Computed values

Formula & Space group & System & Functional & Remark & Result & measured \\
\hline
Fe$_{2}$BiTiO$_{6}$ & R3, #146 & - & SevenNet-l3i5 (machine-learned potential) & - & minimum optical phonon frequency ω$_{min}$ at the Γ point (imaginary modes negative) 97.55 1/cm & - \\
MoGe2 & Pnma & +2.4% uniaxial strain along [100] & PBE & - & density of states N(E) averaged over approximately E$_{F}$ ± 0.4 eV 0.161 states/eV per atom & - \\
Ni$_{3}$Ti$_{3}$GeSi$_{2}$ & P$\bar{6}$2m, #189 & - & PBEsol & - & cell volume per atom 13.1 Å³/atom & - \\
α-silicon nitride & - & - & B3LYP & - & theoretical lowest direct band-gap energy E$_{dir}$ 6.735 eV & optical gap = 5.6 eV (powder, diffuse reflectance edge) \\
GaIn$_{3}$N$_{4}$ & P3m1, #156 & ε$_{biax}$ = +3.6% in the (10$\bar{1}$0) plane, all other strains zero & vdW-DF-cx & - & energy relative to the unstrained structure 33.06 meV atom⁻¹; average in-plane normal stress (+ tensile, − compressive) 9.104 GPa & - \\
SnTiBa$_{2}$O$_{6}$ & Fm$\bar{3}$m, #225 & (001)-plane biaxial strain: +2.4% & PET-OMat-S (machine-learned potential) & - & minimum optical phonon frequency ω$_{min}$ at the Γ point (imaginary modes negative) 105.7 1/cm & - \\
SnPbCs$_{2}$Br$_{6}$ & Fm$\bar{3}$m, #225 & - & PBEsol & - & conduction-band effective mass 0.14 m_0 & - \\
VTaO$_{5}$ & Pm, #6 & under an applied pressure of 20 GPa & r2SCAN & - & conduction-band effective mass 0.93 m_0 & - \\
LaLuAl2O6 & I-42m & - & PBE & - & ΔE$_{f}$ -3.25 eV atom⁻¹ & - \\
PtSnS$_{3}$Se & - & 2D slab, uniaxial strain of +1.5% parallel to the shortest primitive vector & GLLB-SC & - & theoretical energy gap 2.20 eV & - \\
Ga$_{2}$TeSe & R3m, #160 & under an applied pressure of 3 GPa & PBE+D3(BJ) & - & a-axis lattice constant 3.865 Å; c 23.28 Å; mass per unit volume 5.724 g/cc; mean NN distance 2.478 Å; distance from gallium to the closest atom in its first coordination shell 2.405 Å; maximum first-shell Ga–neighbour separation r$_{max}$ 2.605 Å & - \\
GaIn$_{3}$As$_{4}$ & P$\bar{4}$3m, #215 & [111] axis strained uniaxially by -0.8% & MACE-MPA-0 (machine-learned potential) & - & cell volume per atom 28.1 Å³/atom & - \\
Cs$_{2}$GeSnBr$_{2}$Cl$_{4}$ & I4/mmm, #139 & - & rev-vdW-DF2 & - & ΔE$_{f}$ -1.54 eV atom⁻¹ & - \\
ScHO$_{2}$ & Cmc2$_{1}$, #36 & - & HSE06 & - & theoretical energy gap 6.23 eV & - \\
Ni$_{2}$CoSi$_{6}$ & Immm, #71 & (001)-plane biaxial strain: +2.25% & PBEsol & - & maximum first-shell Si–neighbour separation r$_{max}$ 2.358 Å; (001) out-of-plane strain -1.490 % & - \\
alpha-Sn & Fd-3m & - & PBEsol & doubtful & mass per unit volume 5.646 g/cc & density = 5769 kg/m³ (α, 293 K) \\
SnSiC$_{2}$ & P6$_{3}$mc, #186 & [0001] axis strained uniaxially by -1.5% & PBE & - & minimum optical phonon frequency ω$_{min}$ at the Γ point (imaginary modes negative) 83.45 1/cm; one-third of the trace of the high-frequency dielectric tensor 8.351 & - \\
Ta$_{4}$ZrC$_{5}$ & R$\bar{3}$m, #166 & (0001)-plane biaxial strain: +3% & PBEsol & - & (0001) out-of-plane strain -2.049 % & - \\
Cd2SSe & P3m1 & - & PBE+D3 & - & cell volume per atom 27.0 Å³/atom & - \\
CuAu-I GaAlAs$_{2}$ & - & - & PET-OMat-S (machine-learned potential) & - & shear modulus (VRH average) 39.62 GPa; VRH-averaged elastic modulus E 98.26 GPa; energy per atom referenced to the Pmn21 structure -4.22 meV atom⁻¹ & - \\
Heusler Fe$_{2}$MnGe & - & - & PBEsol & not the ground state & net spin moment 0.76 Bohr magnetons per atom & Fe2MnGe (hexagonal DO19, P63/mmc): saturation moment per atom = 1.212 μB (5 K, vibrating sample magnetometry) \\
CuInO2 & R3m & - & PBE & - & density of states N(E) averaged over approximately E$_{F}$ ± 0.2 eV 0.381 states/eV per atom; avg. Fermi velocity v$_{F}$ 1.892 10⁵ m/s & - \\
In$_{2}$Ag & R$\bar{3}$m, #166 & - & AM05 & - & density of states N(E) averaged over approximately E$_{F}$ ± 0.2 eV 0.377 states/eV per atom; avg. Fermi velocity v$_{F}$ 11.48 10⁵ m/s; direction-averaged Drude plasma frequency 9.804 eV; free-carrier plasma energy in the ab plane 9.912 eV; Drude plasma frequency for light polarized along c 9.583 eV; mean ρ$_{0}$ × λ over crystal directions 7.426 10⁻¹⁶ Ω m² & - \\
cubic Laves phase Ir$_{2}$Sr & - & (001)-plane biaxial strain: +2% & PW91 & - & density of states N(E) averaged over approximately E$_{F}$ ± 0.2 eV 1.142 states/eV per atom; energy relative to the unstrained structure 8.389 meV atom⁻¹; average in-plane normal stress (+ tensile, − compressive) 3.472 GPa & - \\
VCaBaO$_{4}$ & I4mm, #107 & (100)-plane biaxial strain: -3% & PBE & - & degree of spin polarisation around E$_{F}$ 85.23 %; largest local magnetic moment (spin contribution) 0.865 μ_B & - \\
TaNbN2 & Pmm2 & at 1.5 GPa & AM05 & - & cell volume per atom 10.6 Å³/atom & - \\
α-tin monoxide & P4/nmm, #129 & - & PBEsol+D3(BJ) & - & density of states N(E) averaged over approximately E$_{F}$ ± 0.2 eV 0.084 states/eV per atom & - \\
Si$_{2}$C$_{3}$ & R3m, #160 & - & GFN1-xTB (tight binding) & doubtful: it relaxed to a cell whose proportions differ from the given one's by over 8% & cell volume per atom 10.4 Å³/atom & - \\
SnPbCS & R3m, #160 & - & rev-vdW-DF2 & - & cell volume per atom 24.3 Å³/atom & - \\
ScBi2FeO6 & R3 & +0.5% biaxial strain in the (0001) plane & PBE+U & - & largest local magnetic moment (spin contribution) 4.235 μ_B & - \\
AuPt$_{3}$ & Pm$\bar{3}$m, #221 & - & revPBE & doubtful & avg. Fermi velocity v$_{F}$ 3.423 10⁵ m/s & - \\
AlMn$_{2}$P$_{2}$ & Cmmm, #65 & - & PBEsol & - & net spin moment 0.78 Bohr magnetons per atom & - \\